Q: What does PBEsol give for Rh2Co3PtAl2 (space group Pmmm)?
A: The formation energy per atom is -0.36 eV atom⁻¹.

Q: What does TASK give for LaTaO$_{4}$ (space group I4$_{1}$/a, #88)?
A: The effective mass of electrons is 2.42 m₀.

Q: What does r2SCAN give for Co$_{2}$Cu$_{3}$NiAl$_{6}$ (space group Pm, #6)?
A: The formation energy per atom is -0.42 eV atom⁻¹.

Experiment gives unstrained Sc6WO12 (R-3) a volume of 11.66 Å³/atom (diffraction).
Q: What does PBEsol give for Sc$_{6}$WO$_{12}$ (space group R$\bar{3}$, #148) (+2.4% biaxial strain in the (0001) plane)?
A: The atomic volume is 11.6 A^3/atom.

Experiment gives unstrained Pr2Fe2O3Se2 (I4/mmm) a = 4.044 Å (powder, 295 K, X-ray Rietveld refinement).
Q: What does PBEsol give for Pr$_{2}$Fe$_{2}$O$_{3}$Se$_{2}$ (space group I4/mmm, #139) (+1.5% biaxial strain in the (001) plane)?
A: The lattice parameter a is 3.997 Å, the length of lattice vector c is 17.59 Å, the theoretical density is 7.085 g/cm^3, the mean nearest-neighbor separation is 2.283 Å, the min. Pr–1NN distance is 2.316 Å and the d$_{max}$ from Pr to its first coordination shell is 2.316 Å.

Task: estimate the LDA result for HfFeIr$_{2}$ (space group P4/mmm, #123).
Answer: calculated energy gap 0.00 eV

Task: estimate the r²SCAN+D3(BJ) result for CdN$_{6}$ (space group P2$_{1}$/c, #14).
Answer: orientationally averaged effective hole mass (harmonic average) 1.694 m₀

Q: What does r2SCAN give for WRu$_{3}$ (space group Imm2, #44) (-3% uniaxial strain along [001])?
A: The lattice parameter a is 2.779 Å, the b-axis length is 8.735 Å, the length of lattice vector c is 4.599 Å, the theoretical density is 14.49 g/cm^3, the mean nearest-neighbor separation is 2.669 Å and the min. Ru–1NN distance is 2.667 Å.

Q: What does HSE06 give for cubic Laves phase HfFe$_{2}$?
A: The B$_{0}$ is 144 GPa.

Q: What does PBEsol give for Zr$_{5}$C$_{4}$ (space group R$\bar{3}$m, #166)?
A: The formation energy per atom is -0.85 eV atom⁻¹.

Task: estimate the mTASK result for Pb$_{4}$SSe$_{2}$Te (space group P4mm, #99).
Answer: effective mass of electrons 0.29 m₀

Q: What does r2SCAN give for Sc4Ru (space group I4/m)?
A: The calculated energy gap is 0.00 eV.

Task: estimate the SevenNet-l3i5 (machine-learned potential) result for TiGa7 (space group Fm-3m).
Answer: modulus of rigidity (Hill average) 6.37 GPa, isotropic Young's modulus in the Voigt–Reuss–Hill (VRH) scheme 18.57 GPa, elastic stiffness c11 88.21 GPa, elastic stiffness c12 66.78 GPa, elastic stiffness c44 4.43 GPa and ν$_{H}$ 0.458

Task: estimate the SevenNet-0 (machine-learned potential) result for Pt2Ni3Pb4 (space group P3m1) (-0.75% biaxial strain in the (0001) plane).
Answer: E$_{strain}$ 1.007 meV per atom and avg. in-plane stress (+ = tension) -1.093 GPa

Task: estimate the BEEF-vdW result for RhGe$_{4}$ (space group P3$_{1}$21, #152).
Answer: atomic volume 18.3 A^3/atom

Q: What does RPA@PBEsol give for AlV$_{3}$C$_{2}$N$_{2}$ (space group P$\bar{6}$m2, #187) (remark: doubtful: it includes the strain energy of another functional's geometry)?
A: The formation energy per atom is -0.51 eV atom⁻¹.

Q: What does PBEsol give for Cs2SiH6 (space group Fm-3m)?
A: The atomic volume is 16.0 A^3/atom.

Q: What does HSE06 give for Nb2Co2GaAs (space group I-42d) (on the lattice of Nb2Co2GaSb)?
A: The calculated minimum vertical band gap is 1.077 eV.

Q: What does r²SCAN+rVV10 give for VW$_{3}$Se$_{5}$Te$_{3}$ (space group P3m1, #156)?
A: The formation energy per atom is -0.28 eV atom⁻¹.

Task: estimate the PET-OMat-S (machine-learned potential) result for CaRuC (space group P4/nmm, #129).
Answer: elastic stiffness c44 11.32 GPa, ν$_{H}$ 0.264, polycrystalline P-wave velocity 4.640 km/s, polycrystalline transverse sound velocity 2.628 km/s and elastic-constant Debye temperature T$_{D}$ 325.5 K

Q: What does r2SCAN give for YNiCu (space group Pmma, #51) (-1% biaxial strain in the (100) plane)?
A: The calculated energy gap is 0.00 eV.

Q: What does r2SCAN give for La2Pt8P (space group Amm2)?
A: The formation energy per atom is -1.03 eV atom⁻¹.

Task: estimate the rigid-ion Morse (force field) result for BaSrO$_{2}$ (space group P$\bar{6}$m2, #187) (+2% uniaxial strain along [11-20]).
Answer: atomic volume 19.1 A^3/atom

Task: estimate the PBEsol result for Sr2MnNbO6 (space group I4/m).
Answer: density of electronic states g(E) within roughly 0.2 eV on either side of the Fermi level 0.147 states/eV per atom, spin polarisation near the Fermi level 50.97 %, max. atomic spin moment m$_{s}$ 3.473 Bohr magnetons and total energy with respect to the Fm$\bar{3}$m structure 15.77 meV per atom